Computed values

crystal & symmetry & measured & method & ΔH$_{f}$ [eV atom⁻¹] \\
\hline
trigonal Ga$_{3}$O$_{2}$Sc$_{9}$ & P-3m1 & - & r2SCAN & -1.26 \\
marcasite-type RuSb$_{2}$ & Pnnm & formation enthalpy -50.4 kJ/mol (give or take 0.016, by direct synthesis calorimetry) & r2SCAN+rVV10 & -0.30 \\